First-principles data

| Crystal | Symmetry | Theory | Remark | Formation energy [eV per atom] | experiment |
|---|---|---|---|---|---|
| Be3Mn4Si3O12S | P-43n | r2SCAN+rVV10 | - | -2.63 | - |
| D03 Fe3Ga | - | r2SCAN+D4 | - | -0.07 | - |
| B2 caesium bromide | - | revPBE+D3 | - | -1.83 | formation enthalpy = -405.8 kJ/mol, or -2.103 eV/atom (298.15 K, evaluated thermochemical data) |
| NdB4 (neodymium tetraboride) | P4/mbm | B3LYP | - | -0.57 | formation enthalpy = -266 kJ/mol (give or take 0.016, at 298 K) |
| mullite-type Bi2Fe4O9 | - | r2SCAN+U | - | -1.59 | - |
| MoPt2-type VPt2 | - | r²SCAN | - | -0.61 | formation enthalpy = -0.3856 eV/atom (direct synthesis calorimetry at 1473 K) |
| PbCuAsS3 | Pmn21 | r2SCAN0 | - | -0.44 | - |
| clausthalite (lead(II) selenide) | - | vdW-DF-cx | - | -0.55 | formation enthalpy = -24.6 kcal/mol, or -0.533 eV/atom (298 K) |
| sillenite Bi12GeO20 | - | BLYP | - | -1.25 | - |
| BaNd2ZnO5 | I4/mcm | revPBE+D3 | - | -2.76 | - |
| forsterite (dimagnesium silicate) | - | PBE0 | - | -2.94 | formation enthalpy = -2177 kJ/mol (298 K, Kubaschewski's thermochemical tables) |
| HfAu | P4/nmm | optB88-vdW | - | -0.57 | - |
| MgCr2O4 (magnesium chromite) | Cmcm | HSE | - | -2.44 | MgCr2O4 (Fd-3m): formation enthalpy = -1778 kJ/mol (298 K, Kubaschewski's thermochemical tables) |
| alpha-germanium monoselenide | Pnma | HSE | - | -0.21 | formation enthalpy = -50.3 kJ/mol (298.15 K) |
| MnP-type PtGe | Pnma | r2SCAN+D3 | - | -0.48 | formation enthalpy = -90.79 kJ/mol, or -0.4705 eV/atom (direct synthesis calorimetry) |
| alpha-BiBO | C2 | RPBE | it relaxed far from the starting structure | -2.02 | - |